Computed values

GLLB-SC run on orthorhombic-II hafnia, [010] axis strained uniaxially by -2% finished: calculated E_g = 5.70 eV [experiment: unstrained HfO2 (P21/c): band gap = 5.9 eV]
hybrid DFT (HSE06) run on Cs2Na2Mg4Sb3As (I4mm) finished: calculated E_g = 1.22 eV
HSE03 run on Mo2Zn (P-3m1), constrained to the Mo2Al lattice finished: calculated E_g = 0.00 eV
HISS+SOC run on NaLi3Sr2S4 (Cm) finished: calculated E_g = 4.74 eV
SCAN run on HfCuSn (F-43m) finished: calculated E_g = 0.00 eV
WC run on BiSbIn2O6 (R3) finished: calculated E_g = 2.68 eV
hybrid DFT (HSE06) run on Zr2VIn (P4/mmm), constrained to the Zr2TaIn lattice finished: calculated E_g = 0.00 eV
DFT-LDA run on RhAlCu4 (P4/mmm) finished: calculated E_g = 0.00 eV